Calculated properties

Within LDA, face-centered cubic elemental rhodium is found to have a volume of 13.3 Å^3/atom. Experimentally, Rh (Fm-3m) has a volume of 13.75 Å³/atom (diffraction).
Within PBEsol, CuCd₄P₃ [P-6m2] (external pressure of 1 GPa) is found to have a volume of 19.2 Å^3/atom.